Computed values

Calculations on trigonal ZnGeN₂ (zinc germanium dinitride) (P3m1) (+0.8% biaxial strain in the (10-10) plane) with PBE yield a volume of 12.1 A^3/atom. Measurements on unstrained ZnGeN2 (Pna21) find a volume of 11.40 Å³/atom (diffraction).
Calculations on HfZr2TiN4 (Pmm2) (+2% biaxial strain in the (001) plane) with PET-MAD-S 1.6 (machine-learned potential) yield a volume of 11.7 A^3/atom.
With PBE+D3(BJ), we obtain for moissanite-6H (carborundum) (started as P63mc) a volume of 10.3 A^3/atom. Experimentally, it has a volume of 10.36 Å³/atom (6-layer polytype, diffraction).
With r2SCAN, we obtain for marcasite-type OsP2 (Pnnm) a volume of 14.8 A^3/atom. Measurements on it find a volume of 14.64 Å³/atom (diffraction).
With r2SCAN, we obtain for rhombohedral VZrC₂ (R3̄m) a volume of 10.9 A^3/atom.
Calculations on monoclinic In₆Se₇ (P2₁/m) (-2% uniaxial strain along [100]) with PBEsol yield a volume of 25.1 A^3/atom. Experiment gives unstrained In6Se7 (P21) a volume of 25.55 Å³/atom (diffraction).
Calculations on hexagonal Ga₃In₂Ti₃ (P6̄m2) with PET-OMat-S (machine-learned potential) yield a volume of 18.6 A^3/atom.
With PBEsol, we obtain for TaNb2AsO10 (P-4) a volume of 13.2 A^3/atom.
Calculations on rhombohedral Hf₂CN (R3̄m) (-2% biaxial strain in the (0001) plane) with PET-MAD-S 1.6 (machine-learned potential) yield a volume of 11.8 A^3/atom.
Calculations on orthorhombic ordered Mg₀.₇₅Zn₀.₂₅O (Cmmm) with WC yield a volume of 9.6 A^3/atom.
Calculations on monoclinic TiSi₂O₆ (C2) (+1% uniaxial strain along [010]) with rigid-ion Morse (force field) yield a volume of 14.5 A^3/atom.
With PBEsol, we obtain for caesium silver antimony chloride double perovskite (Fm3̄m) (+1.5% biaxial strain in the (001) plane) a volume of 30.0 A^3/atom. In experiments on unstrained Cs2AgSbCl6 (Fm-3m), the volume is 30.32 Å³/atom (213 K, diffraction).
With PET-OMAD-S (machine-learned potential), we obtain for bcc titanium a volume of 16.5 A^3/atom. Measurements on it find a volume of 17.68 Å³/atom (298 K, diffraction).
Calculations on rhombohedral GaScO₃ (R32) with PBEsol yield a volume of 10.6 A^3/atom.
With PBE, we obtain for monoclinic ordered Sn₀.₅Ge₀.₅Se₀.₂₅Te₀.₇₅ (Cm) (-1.5% uniaxial strain along [001]) a volume of 29.3 A^3/atom.
Calculations on trigonal WTaCN (P3m1) with PBEsol yield a volume of 10.5 A^3/atom.
Calculations on monoclinic ordered PbSn₂S₁.₅Se₁.₅ (Pm) (-1% uniaxial strain along [001]) with rSCAN yield a volume of 27.1 A^3/atom.
With r2SCAN, we obtain for NiAs-type PtSb (P6₃/mmc) a volume of 20.9 A^3/atom. Experimentally, it has a volume of 20.10 Å³/atom (diffraction).
With PBE, we obtain for cubic ZrSr₂GeO₆ (Fm3̄m) a volume of 12.8 A^3/atom.
Calculations on In7Ga (Cmmm) (+1.5% uniaxial strain along [100]) with PBE yield a volume of 26.5 A^3/atom.
Calculations on zincochromite (zinc chromite) (-1.2% biaxial strain in the (001) plane) with MACE-MPA-0 (machine-learned potential) (remark: not the ground state) yield a volume of 10.7 A^3/atom. Experiment gives unstrained ZnCr2O4 (Fd-3m) a volume of 10.32 Å³/atom (298 K, diffraction).
Calculations on rhombohedral ordered OsGe₀.₂₅Si₀.₇₅ (R3) with SevenNet-l3i5 (machine-learned potential) yield a volume of 14.0 A^3/atom.
Calculations on NiAg2Hg (C2/m) (+1.6% biaxial strain in the (100) plane) with MACE-MPA-0 (machine-learned potential) yield a volume of 17.3 A^3/atom.
Calculations on orthorhombic TaZr₂TiSi₄ (Pmm2) with PBE yield a volume of 16.9 A^3/atom.